Formula; Symmetry; Theory; Result; experiment
Mo2Te3Se; No. 187; r²SCAN+rVV10; "first-order pressure coefficient of the electronic gap 34.6 meV/GPa; theoretical volume deformation potential of the band gap aV -1.21 eV; theoretical direct band gap deformation potential ∂Eg,dir/∂ln V -1.21 eV; bulk modulus (K) 34.9 GPa"; -
CrVO4-type TiPO4; Cmcm; r²SCAN+U; "first-order pressure coefficient of the electronic gap -14.6 meV/GPa; theoretical volume deformation potential of the band gap aV 1.39 eV; theoretical direct band gap deformation potential ∂Eg,dir/∂ln V 0.91 eV; volume dependence of the magnetic moment, ∂ln m/∂ln V 0.39; bulk modulus (K) 95.8 GPa"; bulk modulus 72 GPa (single crystal, room-temperature X-ray diffraction under pressure)
BaHI; No. 129; r²SCAN+rVV10; "first-order pressure coefficient of the electronic gap -92.1 meV/GPa; theoretical volume deformation potential of the band gap aV 2.66 eV; theoretical direct band gap deformation potential ∂Eg,dir/∂ln V 2.66 eV; bulk modulus (K) 28.9 GPa"; -
Hf2ON2; P1; r²SCAN; "first-order pressure coefficient of the electronic gap -5.5 meV/GPa; theoretical volume deformation potential of the band gap aV 1.24 eV; theoretical direct band gap deformation potential ∂Eg,dir/∂ln V 0.71 eV; bulk modulus (K) 226 GPa"; -